Computed values

Q: What does MACE-MPA-0 (machine-learned potential) give for CsInHf2O6 (P4/mmm) (at 9 GPa)?
A: The lowest optical phonon frequency at Γ (imaginary shown as negative) is -126.0 cm-1.

Task: estimate the GGA-PBEsol result for Fe3Pt2Mn (P4/mmm).
Answer: maximum spin magnetic moment on a single atom 2.995 Bohr magnetons

In experiments on Ba0.5Sr0.5TiO3 (alloy, Pm-3m), the smallest direct gap is 3.96 eV (film, optical transmittance).
Q: What does GGA-PBE give for ordered Ba0.5Sr0.5TiO3 (Amm2)?
A: The calculated direct band gap is 2.436 eV.

Q: What does PET-OMat-S (machine-learned potential) give for NaScZn4As4 (P2/m) (remark: without LO-TO splitting)?
A: The ω_max(Γ) is 221 cm-1.

Task: estimate the PBE+D3(BJ) result for cubic LaAlO3 (Pm-3m) (+3% uniaxial strain along [110], other dimensions held).
Answer: reciprocal of the direction-averaged inverse hole effective mass 0.874 m_e, E_strained − E_unstrained 11.50 meV atom⁻¹ and σ (uniaxial, tension positive) 10.90 GPa

Task: estimate the GGA-PBEsol result for MoTiS4 (Cmmm) (lattice fixed to that of MoZrS4).
Answer: near-Fermi-level density of states (DOS, window half-width ≈ 0.2 eV) 0.778 states/eV per atom

Task: estimate the GGA-PBE result for Cu2InScO4 (P-3m1).
Answer: mean atomic volume 13.7 A^3/atom

Q: What does GGA-PBE give for delafossite AgInO2?
A: The lowest optical phonon frequency at Γ (imaginary shown as negative) is 80.61 cm-1.

Task: estimate the GGA-PBEsol result for PtNi3Si4 (Pm) (lattice fixed to that of PtNi3Ge4).
Answer: near-Fermi-level density of states (DOS, window half-width ≈ 0.2 eV) 0.314 states/eV per atom

Task: estimate the GGA-PBE result for ordered Ge0.25Si0.75 (P-3m1).
Answer: calculated direct band gap 0.618 eV

As measured, TiB2 (P6/mmm) has a volume of 8.59 Å³/atom (diffraction).
Q: What does r2SCAN meta-GGA give for hexagonal TiB2?
A: The mean atomic volume is 8.5 A^3/atom.

Task: estimate the GGA-PBEsol result for PtPdF8 (C2) (uniaxial strain ∥ [100]: +1%, transverse dimensions constant) (remark: doubtful: the k-points may have missed a band edge, or a crossing of bands).
Answer: average electron effective mass 3.40 m_e

Measurements on unstrained NiPt (disordered, Fm-3m) find a saturation moment per atom of 0.25 μB (disordered, vibrating sample magnetometer).
Task: estimate the vdW-DF-C09 result for NiPt (P-6m2) (uniaxial strain ∥ [0001]: +3.6%, transverse dimensions constant).
Answer: magnetic moment 0.52 μB/atom

Task: estimate the GGA-PBEsol result for ordered Hf0.25Zr0.75Se2 (Pmm2).
Answer: mean atomic volume 23.2 A^3/atom

As measured, Sb (R-3m) has a volume of 30.20 Å³/atom (diffraction).
Q: What does GGA-PBEsol give for rhombohedral Sb?
A: The mean atomic volume is 29.5 A^3/atom.

Q: What does GGA-PBEsol give for Ge2Si (I4/mmm)?
A: The near-Fermi-level density of states (DOS, window half-width ≈ 0.2 eV) is 0.428 states/eV per atom, the average vF is 12.04 10⁵ m/s and the total energy with respect to the C2/m structure is 324.0 meV atom⁻¹.